Calculated properties

PBE gives B$_4$MgN$_4$ (#164) a volume per atom of 6.7 Å^3/atom.
PBE predicts that B2 CoHf has a net magnetization of 0.46 μB/atom.
r2SCAN predicts that CsHgScTe$_3$ (cesium mercury scandium telluride) (#63) has an enthalpy of formation of -1.05 eV/atom.
PBE gives tellurium (#221) an enthalpy of formation of 0.04 eV/atom. When Te (amorphous) is measured, the formation enthalpy is 2.7 kcal/mol (298 K).
HSE06 gives Ag$_2$S$_4$SiSr (#121) a calculated smallest valence-to-conduction band separation at the same k-point of 2.44 eV, a D$_{calc}$ of 4.30 g/cc and an energy relative to competing phases of -25 meV/atom. Experimentally, Ag2S4SiSr (I-42m) has a density of 4.379 g/cm³ (tetragonal, X-ray density).
r²SCAN+rVV10 predicts that K2NiRuO6 (Fm-3m) has a D$_{calc}$ of 4.79 g/cc, an energy relative to competing phases of 157 meV/atom and a cohesive energy of 4.27 eV/atom.
r2SCAN gives CdCl2-type nickel bromide (#166) a volume per atom of 24.7 Å^3/atom. Experimentally, NiBr2 (R-3m) has a volume of 24.21 Å³/atom (diffraction).
r2SCAN predicts that NaMoF$_4$ (sodium molybdenum fluoride) (#13) has a D$_{calc}$ of 3.93 g/cc and a cohesive energy of 4.43 eV/atom.
r²SCAN+rVV10 predicts that Tl$_2$InReO$_6$ (thallium indium rhenium oxide) (#225) has a calculated band gap of 0.86 eV.
PBE gives lanthanum copper oxyselenide (#129) an enthalpy of formation of -2.00 eV/atom.
r2SCAN gives barium amide (#12) a D$_{calc}$ of 3.05 g/cc and a cohesive energy of 3.59 eV/atom. Experiment gives Ba(NH2)2 (Cc) a density of 3.38 g/cm³ (pycnometry).
r2SCAN gives Cr$_2$AgC (chromium silver carbide) (#187) a maximum local magnetic moment of 3.83 μ_B, a J$_s$ of 0.00 T, a Fermi-level spin polarization magnitude of 0.0 % and a magnetic energy difference ΔE = E$_{other}$ − E$_{FM}$ (lowest-energy other order) of -102 meV per magnetic atom.
r²SCAN+rVV10 predicts that Cs$_2$CaBr$_4$ (cesium calcium bromide) (#139) has a D$_{calc}$ of 3.68 g/cc, an energy relative to competing phases of 7 meV/atom and a cohesive energy of 3.58 eV/atom.
r2SCAN gives BaB2O4 (P212121) a D$_{calc}$ of 4.35 g/cc, an energy relative to competing phases of 62 meV/atom and a cohesive energy of 6.52 eV/atom. Measurements on BaB2O4 (β, R3c) find a density of 3.85 g/cm³ (single crystal).
r2SCAN gives AsBa$_3$Te (#70) an enthalpy of formation of -1.49 eV/atom.
PBE gives Laves phase Cu$_3$Mg$_2$Si an enthalpy of formation of -0.24 eV/atom.
r2SCAN gives Fe2IrSi (P4/nmm) an enthalpy of formation of -0.40 eV/atom.
r2SCAN gives Y$_3$Rh$_9$Sn$_3$Si$_2$ (yttrium rhodium tin silicide) (#189) a D$_{calc}$ of 9.28 g/cc, an energy relative to competing phases of -64 meV/atom, a cohesive energy of 5.66 eV/atom and a DOS at the Fermi level of 0.18 per eV per atom.
r²SCAN+rVV10 predicts that Ba$_2$IrO$_4$ (barium iridium oxide) (#139) has a volume per atom of 15.2 Å^3/atom.
PBE predicts that Ti2CrIr3Ga3 (P63/mcm) has a maximum local magnetic moment of 2.70 μ_B, a J$_s$ of 0.00 T, a Fermi-level spin polarization magnitude of 0.0 % and a magnetic energy difference ΔE = E$_{other}$ − E$_{FM}$ (lowest-energy other order) of -320 meV per magnetic atom.
r²SCAN+U predicts that Y2MnCrO7 (Imma) has a maximum local magnetic moment of 2.74 μ_B, a J$_s$ of 0.48 T and a magnetic energy difference ΔE = E$_{other}$ − E$_{FM}$ (lowest-energy other order) of 11 meV per magnetic atom.
r²SCAN+rVV10 gives La$_2$MoO$_6$ (lanthanum molybdenum oxide) (#68) a volume per atom of 14.8 Å^3/atom. As measured, La2MoO6 (I-42m) has a volume of 14.85 Å³/atom (diffraction).
r2SCAN predicts that Tl$_2$PdF$_6$ (thallium palladium fluoride) (#225) has a dominant Raman peak position (shifts > 50 cm⁻¹) of 193 cm^-1, a Raman efficiency of the most intense line above 50 cm⁻¹ of 266.7 10⁻⁹ per cm and steradian, a differential Raman cross-section per unit volume summed over all non-LO lines above 50 cm⁻¹ of 445.8 10⁻⁹ per cm and steradian, an integrated intensity of the strongest Raman peak relative to the total above 50 cm⁻¹ (LO modes excluded) of 60 % and a highest Γ-point phonon frequency without LO–TO splitting of 589 cm^-1.
r²SCAN+U gives BrF$_5$Mo$_2$ (#109) a maximum local magnetic moment of 1.73 μ_B, a J$_s$ of 0.00 T and a magnetic energy difference ΔE = E$_{other}$ − E$_{FM}$ (lowest-energy other order) of -23 meV per magnetic atom.
r²SCAN+U gives CaLa$_2$CoO$_6$ (calcium lanthanum cobalt oxide) (#148) an enthalpy of formation of -2.86 eV/atom.
r²SCAN+U predicts that orthorhombic perovskite lanthanum manganite has a maximum local magnetic moment of 3.48 μ_B, a J$_s$ of 0.77 T, a Fermi-level spin polarization magnitude of 100 % and a magnetic energy difference ΔE = E$_{other}$ − E$_{FM}$ (lowest-energy other order) of 82 meV per magnetic atom. When LaMnO3 (Pnma) is measured, the ordered moment is 3.7 μB (for Mn).
r²SCAN+U predicts that MnReCl6 (P-31m) has a D$_{calc}$ of 3.44 g/cc and an energy relative to competing phases of 39 meV/atom.
r2SCAN gives As$_4$Fe$_2$Na$_4$Si (#121) a net magnetization of 0.00 μB/atom.
r2SCAN predicts that V$_2$F$_5$ (vanadium fluoride) (#15) has a volume per atom of 12.4 Å^3/atom.
r²SCAN+rVV10 predicts that thallium manganese chloride (#62) has a volume per atom of 24.4 Å^3/atom.
HSE06 predicts that InIrS$_3$ (indium iridium sulfide) (#33) has a calculated band gap of 1.60 eV.
r²SCANh predicts that K2LiLuP2 (P-4m2) has a calculated smallest valence-to-conduction band separation at the same k-point of 3.10 eV, a D$_{calc}$ of 3.44 g/cc and an energy relative to competing phases of -23 meV/atom.